Simulation summary

- cubic perovskite CsCdF3 (Pm-3m, cubic), biaxial ε∥ = -1.6%, (001) plane: HSE06 hybrid DFT computed band gap 5.41 eV
- Al4Te2SeS (P3m1, trigonal): HSE06@PBE computed band gap 1.57 eV
- BiSbSeTe2 (R3m), at 3 GPa: GW (G₀W₀@PBE) (remark: doubtful: the gap is so narrow that the bands may be crossed or inverted) computed band gap 0.09 eV
- NaBeAs (P63/mmc, hexagonal): r2SCAN meta-GGA computed band gap 1.67 eV
- GeSi3 (P-4m2, tetragonal), biaxial ε∥ = +3.6%, (100) plane: HSE06 hybrid DFT computed band gap 0.71 eV
- ScAlO3 (R3c, rhombohedral), external pressure of 7.5 GPa: PBE0 computed band gap 7.54 eV
- Cs2PdI2F4 (C2/m), -0.5% uniaxial strain along [010]: DFT (PBE) (remark: doubtful: the cell may not be fully relaxed) computed band gap 0.63 eV
- Nb3WO8 (C2/m, monoclinic), -1.5% uniaxial strain parallel to [010]: DFT (PBEsol) computed band gap 0.00 eV
- CuBiS2 (Pnma), +2.4% biaxial strain in the (001) plane: RPBE computed band gap 0.43 eV [measured: unstrained CuBiS2 (Pnma): band gap 1.65 eV (approximate value)]
- HfTi4S3Se7 (P3m1, trigonal), biaxial ε∥ = -2.4%, (0001) plane: PBE+D3(BJ) computed band gap 0.00 eV
- NaTlI2 (P4/mmm, tetragonal): HSE06@PBE computed band gap 2.81 eV
- ZnSnH6 (Imma): DFT (PBE) (remark: doubtful: the gap is so narrow that the bands may be crossed or inverted) computed band gap 0.12 eV
- GeSiO4 (Cmmm, orthorhombic): HSE03 computed band gap 4.83 eV
- TiMoCoAu (P4mm, tetragonal), biaxial ε∥ = +1.6%, (001) plane: r2SCAN meta-GGA computed band gap 0.00 eV
- Tl6TeO6 (R-3, rhombohedral): HSE06@PBE computed band gap 2.31 eV
- PdPt2Co3O6 (C2/m, monoclinic), external pressure of 8 GPa: DFT (PBEsol) computed band gap 0.00 eV
- Na3PAs2Br2 (Fmm2, orthorhombic): GW (G₀W₀@PBE) computed band gap 1.89 eV
- SrAu2O4 (I41/a, tetragonal): DFT (PBEsol) computed band gap 1.52 eV
- Cu3TeS3Cl (R3m, rhombohedral), biaxial ε∥ = -1.6%, (10-10) plane: LAK computed band gap 1.06 eV
- Mg3Cd2O5 (I4/mmm), -1.2% biaxial strain in the (100) plane: DFT (PBE) computed band gap 0.97 eV
- NbNiAl2 (I-4m2, tetragonal), +2% uniaxial strain parallel to [100]: DFT (PBE) computed band gap 0.00 eV
- LaAlO3 (P3m1, trigonal): DFT (PBE) computed band gap 2.14 eV [measured: LaAlO3 (perovskite): band gap 5.6 eV (d-state bandgap)]
- La2PtO4 (I4/mmm, tetragonal): DFT (PBE) computed band gap 0.00 eV
- HgSbSeS2, two-dimensional (2D) nanosheet, strained +3.2% along both in-plane axes: DFT-LDA computed band gap 1.09 eV
- Hg2SeTe (P-4m2): PBE+D3 computed band gap 0.00 eV
- Au3Cu5Sb8 (P-3m1, trigonal), biaxial ε∥ = -2%, (0001) plane: r2SCAN meta-GGA computed band gap 0.00 eV
- ZrSi2N4 (Pm, monoclinic): DFT-LDA computed band gap 2.01 eV
- TaWAs2Cl2 (P-6m2, hexagonal), external pressure of 6 GPa: optB88-vdW computed band gap 0.00 eV
- RbNa5S6 (Amm2, orthorhombic), +3% biaxial strain in (010), no Poisson relaxation: WC computed band gap 0.75 eV
- SnOS (P213, cubic): r2SCAN0 computed band gap 1.53 eV
- Li2TaNbO6 (R-3, rhombohedral), biaxial ε∥ = +2%, (0001) plane: PBE0@PBE computed band gap 5.42 eV
- rutile GeO2 (P42/mnm, tetragonal): HSE06@PBE computed band gap 2.96 eV [measured: band gap 4.68 eV (rutile, 10 K, optical absorption)]